First-principles data

Formula	Space group	System	Method	Result	experiment
trirutile MgTa2O6	-	(001) surface, t_film = 13.8 Å	DFT-LDA	calculated energy band gap 2.54 eV	bulk MgTa2O6 (P42/mnm): band gap 4.28 eV (absorption edge in optical transmission)
Hf2NbN3 (hafnium niobium nitride)	No. 71	(001) surface, t_film = 19.0 Å	rVV10	electronic DOS in a window of about ±0.2 eV centered on the Fermi energy 0.417 states/eV per atom	-
β-GaS	No. 194	two-dimensional crystal, 1-layer slab	DFT-LDA	electron affinity (EA) 4.04 eV	-
BeZnSe2 (beryllium zinc selenide)	No. 122	(110) surface, t_film = 3.9 Å	HSE06@PBE	ionization energy 6.80 eV	-